First-principles data

1. Nb3Al3C5 in P63/mmc: SCAN mean density of states in a window of roughly ±0.4 eV centred on EF 0.290 states/eV per atom
2. α-MoCl3, under biaxial strain of -1.2% in the (001) plane: rVV10 V/N 22.4 Å³/atom [measured: unstrained MoCl3 (C2/m): volume = 22.22 Å³/atom (diffraction)]
3. La2ScGaO6 in P2_1/c: PBEsol V/N 12.4 Å³/atom
4. NaLiPd6 in C2/m: PBEsol mean density of states in a window of roughly ±0.2 eV centred on EF 1.161 states/eV per atom
5. ScInN2 in P3m1: mBJ theoretical band gap Eg 2.37 eV
6. wurtzite AlN: r²SCAN (remark: without LO-TO splitting) highest phonon wavenumber at q = 0 (without LO–TO splitting) 743 cm⁻¹ [measured: AlN (F-43m): highest zone-centre phonon = 646 cm⁻¹ (film, infrared spectroscopic ellipsometry)]
7. KLiBi2O6 in R32, at a pressure of 6 GPa: PBE0@PBE theoretical Eg (direct) 1.777 eV
8. In5PAs2Sb2 in Imm2, (001) biaxial strain, ε∥ = +3%, ε⊥ = 0: PBE ΔE vs. the undeformed cell 16.35 meV/atom, mean in-plane stress (negative in compression) 2.592 GPa
9. Ge3Sb4 in P31c: SevenNet-l3i5 (machine-learned potential) single-crystal elastic constant C44 6.43 GPa
10. HfSi5C6 in P3m1: GFN1-xTB (tight binding) single-crystal elastic constant C13 80.67 GPa, single-crystal elastic constant C33 358.8 GPa, single-crystal elastic constant C44 4.09 GPa, Poisson's ratio from the Hill-averaged bulk and shear moduli 0.387
11. InB3N2As2 in P3m1: LDA (remark: doubtful: it includes the strain energy of another functional's geometry) ΔHf 0.60 eV/atom
12. SiGe in P6_3/mmc: PBEsol average Fermi velocity 11.67 10⁵ m/s, total energy with respect to the P-6m2 structure 255.4 meV/atom
13. In2Al2N3P in Pmm2: PBEsol mean density of states in a window of roughly ±0.2 eV centred on EF 0.083 states/eV per atom
14. Tl3GeF7 in P4/mbm, under biaxial strain of -1.6% in the (001) plane: PBEsol V/N 16.7 Å³/atom
15. Pb2ZrSnO6 in P4mm: PBEsol effective mass of electrons 0.34 m₀
16. CaZn2Sb2 in P-3m1, under biaxial strain of +1.5% in the (0001) plane: LDA length of lattice vector a 4.435 Å, lattice constant c 7.161 Å, mass density 5.641 g/cm3, mean nearest-neighbor separation 2.766 Å, shortest bond length from Zn to its first coordination sphere 2.670 Å, longest Zn bond length in the first coordination shell 2.736 Å [measured: unstrained CaZn2Sb2 (trigonal CaAl2Si2 type, P-3m1): a = 4.434, c = 7.449 Å (173 K, single crystal x-ray diffraction)]